First-principles data

Calculations on TiO₂-II with SevenNet-l3i5 (machine-learned potential) yield a volume of 10.5 Å³/atom. Measurements on TiO2 (P42/mnm) find a volume of 10.41 Å³/atom (diffraction).
With r2SCAN meta-GGA, we obtain for cubic Ga₄Sb₃P [P-43m] (remark: doubtful: the gap is so narrow that the bands may be crossed or inverted) a computed smallest direct gap of 0.261 eV.
Calculations on tetragonal lanthanum lutetium gallium oxide (LaLuGa₂O₆) [P4/mmm] with DFT (PBE) yield a formation energy of -2.47 eV/atom.
With mBJ, we obtain for trigonal lutetium yttrium oxide (LuYO₃) [P3m1] (+0.5% [11-20] uniaxial strain) a computed band gap of 6.03 eV.
With DFT (PBEsol), we obtain for rhombohedral tin lead selenide (SnPbSe₂) [R-3m] ((10-10) biaxial strain, ε = -1.2%) a volume of 27.0 Å³/atom.
Calculations on cubic beryllium telluride (BeTe₂) [Pa-3] with DFT (PBE) (remark: doubtful) yield a shear modulus (Hill average) of 26.81 GPa, a Young's modulus (Hill average) of 69.02 GPa, an elastic constant C11 of 70.73 GPa, an elastic constant C12 of 45.68 GPa, an elastic constant C44 of 44.37 GPa and a Poisson's ratio (Hill average) of 0.287.
With PET-OMat-S (machine-learned potential), we obtain for hexagonal titanium molybdenum aluminum carbide (Ti₂MoAlC₂) [P6₃mc] ((11-20) biaxial strain, ε = -1%) a volume of 12.3 Å³/atom.
With DFT-LDA, we obtain for hexagonal Al₂SeS [P-6m2] (P = 4 GPa) a volume of 20.4 Å³/atom.
With PBE+D3(BJ), we obtain for cubic magnesium silver telluride (Mg₃Ag₂Te₄) [P-43m] a volume of 30.9 Å³/atom.
Calculations on Ge4S2SeTe [Pm] (+2% uniaxial strain along [100], other dimensions held) with HSE06@PBE yield a computed smallest direct gap of 1.316 eV.
With DFT (PBEsol), we obtain for hexagonal intermetallic LiPd [P-6m2] a density of states within about 0.2 eV of the Fermi level of 0.331 states/eV per atom and a mean Fermi velocity of 7.409 10⁵ m/s.
With PET-OMat-S (machine-learned potential), we obtain for hexagonal aluminum vanadium nitride (Al₃V₃N₈) [P-6] an elastic constant C44 of 38.64 GPa, a Poisson's ratio (Hill average) of 0.373, a longitudinal speed of sound in a polycrystal of 8.280 km/s, a transverse speed of sound in a polycrystal of 3.724 km/s and an elastic Debye temperature of 537.3 K.
With PBEsol+D3(BJ), we obtain for orthorhombic Ga₃NPAs [Imm2] a shear modulus (Hill average) of 51.90 GPa, a Young's modulus (Hill average) of 132.1 GPa, a Poisson's ratio (Hill average) of 0.272, a Vickers hardness (empirical estimate) of 7.837 GPa, a longitudinal speed of sound in a polycrystal of 5.639 km/s and a transverse speed of sound in a polycrystal of 3.154 km/s.
Calculations on tetragonal LiCo₄PBi₂ [P4/mmm] with DFT (PBEsol) yield a volume of 18.9 Å³/atom.
Calculations on cubic Ba₂PSbSe₆ [Fm-3m] (at the lattice parameters of Ba₂PSbS₆) with DFT-LDA yield a mean distance to the nearest neighbour of 2.547 Å and a mean distance from the Se site to its 2 nearest neighbours of 2.414 Å.
Calculations on rutile-type VF₂ ((001) biaxial strain, ε = +0.5%) with DFT (PBE) yield a magnetic moment of 1.00 μB/atom.